DFT results

We ran SevenNet-l3i5+D3(BJ) (machine-learned potential) on Mg2Hg2Se3Te in P3m1 (remark: without LO-TO splitting) and found that its ω_max(Γ) is 292 cm^-1.

We ran DFT-PBEsol on zinc telluride (ZnTe) in No. 216 (remark: without LO-TO splitting) and found that its ω_max(Γ) is 186 cm^-1. In experiments on it, the highest zone-centre phonon is 177 cm⁻¹ (zinc blende, single crystal, 300 K, off-resonance Raman).

We ran TASK on calcium wolframate (CaWO₄) in No. 13 (biaxially strained by +1.6% in the (100) plane, cell otherwise fixed) and found that its calculated band gap is 4.29 eV.

When ZnSrSbH in No. 156 is calculated with MACE-MPA-0 (machine-learned potential), the mean atomic volume is 21.3 Å³ per atom.

We ran BEEF-vdW on hexagonal Sb₂Te ((0001) plane strained biaxially by +3%) and found that its N(E) within ~0.2 eV of EF is 0.048 states/eV per atom, its strain energy Es is 11.08 meV per atom and its average of the two in-plane principal stresses (tension taken as positive) is 1.744 GPa.

We ran DFT-PBEsol on Mg₂NaKP₂ in No. 99 and found that its formation energy from the elements is -0.62 eV/atom.

We ran HLE17 on MoY₆O₁₂ in No. 148 and found that its calculated lowest direct band-gap energy E_dir is 2.346 eV.

When CaZn3Se4 in R3m is calculated with DFT-PBEsol, the formation energy from the elements is -0.87 eV/atom.